crystal; symmetry; system; lab value; functional; remark; result
In3Al5PAs7; Pm; -; -; HSE06; -; "computed smallest valence-to-conduction band gap at the same k-point 1.917 eV; median of the optical transition energies 4.928 eV"
rhombohedral FeCuSe₃; R-3; -; -; HSEsol; -; total magnetic moment per atom 0.0 Bohr magnetons per atom
chalcopyrite CuGaS₂; I-42d; -; volume = 18.72 Å³/atom (diffraction); PBEsol; -; atomic volume 19 Å³/atom
tetragonal SrCu₂O₂; I4₁/amd; -; band gap = 3.3 eV (tetragonal, direct); mBJ; -; computed smallest valence-to-conduction band gap at the same k-point 2.215 eV
trigonal Mg₂CdZnS₄; P3m1; P3m1 order with 10% unlike pairs; -; PBEsol; -; computed E_gap 1.8 eV
cubic C₄H₁₂Br₄FeP; F-43m; -; -; r2SCAN+D3(BJ); -; atomic volume 15 Å³/atom
orthorhombic V₂NiB₂; Pnnm; -; -; PBE; -; maximum atom-resolved spin moment 0.000 μ_B
monoclinic ZrS₃; P2₁/m; -0.75% uniaxial strain along [001]; -; SCAN+rVV10; -; conduction-band effective mass 0.75 m_e
CrB3; R-3m; -; -; PBEsol+DMFT; -; "largest long-lived d-shell local moment in the paramagnetic state 0.182 μ_B; max. d-shell μ_inst 1.847 μ_B; effective mass enhancement 1.196"
rhombohedral InF₃; R-3c; +1.5% biaxial strain in the (0001) plane; unstrained InF3 (R-3c): volume = 15.19 Å³/atom (diffraction); LDA; -; atomic volume 14 Å³/atom
monoclinic GaBiTa₂O₈; Cm; on the lattice of InGaTa2O8; -; PBEsol; -; computed E_gap 2.7 eV
BeZn3Cd6S2Te8; P1; -; -; HSE06; -; "volumetric mass density 5.501 g/cm³; nearest-neighbor distance averaged over all atoms 2.548 Å; lattice parameter a 7.591 Å; lattice parameter b 7.590 Å; unit cell dimension c 11.55 Å; Be-site bond distance averaged over the first neighbor shell 2.097 Å"
tetragonal Cu₈Al; I4/mmm; -; -; MACE-MPA-0 (machine-learned potential); -; atomic volume 12 Å³/atom
Sn₂SSe; -; free-standing 2D crystal; -; LDA; without LO-TO splitting; maximum zone-center phonon frequency (no LO-TO splitting) 272 cm-1
monoclinic Al₂SeSCl₂; Pm; -1.2% uniaxial strain along [010]; -; LDA; -; hole effective mass mh* harmonically averaged over directions 1.060 m_e
cubic PdCo₄Ag; F-43m; -; -; MS-B86bl; -; "near-Fermi-level density of states (DOS, window half-width ≈ 0.2 eV) 0.909 states/eV per atom; electron spin polarization in an energy window around EF -67.73 %; maximum atom-resolved spin moment 1.938 μ_B"